Computed values

ZnGeO3 (C2/m) (on the lattice of ZnSnO3) was studied in DFT (r2SCAN), where its mean distance to the nearest neighbour equals 1.895 Å and its mean distance from the Ge site to its 6 nearest neighbours equals 2.023 Å. Fe6Pt4NiPd intermetallic (I4/mmm) was studied in DFT (LDA), where its density of states within about 0.4 eV of the Fermi level equals 0.922 states/eV per atom, its spin polarisation near the Fermi level equals -38.32 % and its largest spin moment on one atom equals 2.758 μB. Within hybrid DFT (HSE06), lanthanum mercury bismuth oxide (LaHgBiO) (P4/nmm) is found to have an energy of formation of -1.63 eV per atom. Within MACE-MPA-0 (machine-learned potential), Sr2Au3Ge (R-3m) is found to have a shear modulus (Hill average) of 15.05 GPa, a Young's modulus (Hill average) of 41.00 GPa, an elastic constant C11 of 74.51 GPa, an elastic constant C12 of 35.59 GPa, an elastic constant C13 of 39.69 GPa and an elastic constant C33 of 68.08 GPa. magnesium yttrium zirconium nitride (MgY2ZrN4) (I-42m) was studied in DFT (r2SCAN), where its hole mass (harmonic mean over directions) equals 1.456 m_e. Within DFT (r2SCAN), TiAl3-type TaNi3 (-2.4% biaxial strain parallel to (100)) is found to have a lattice constant c of 7.236 Å, a density of 12.60 g/cm³, a mean distance to the nearest neighbour of 2.520 Å, a shortest distance from Ni to its first shell of neighbours of 2.518 Å, a longest distance from Ni to its first shell of neighbours of 2.592 Å and a strain normal to the (100) plane of 2.839 %. When unstrained TaNi3 (I4/mmm) is measured, a = 3.627, c = 7.455 Å (diffraction). Within DFT (r2SCAN), indium telluride (In3Te) (R-3m) is found to have a volume of 29.5 Å³ per atom. NiCuAs2 (P-3m1) was studied in hybrid DFT (HSE06), where its elastic constant C13 equals 65.98 GPa, its elastic constant C33 equals 175.8 GPa, its elastic constant C44 equals 31.57 GPa, its Poisson's ratio (Hill average) equals 0.393, its longitudinal speed of sound in a polycrystal equals 4.438 km/s and its transverse speed of sound in a polycrystal equals 1.861 km/s.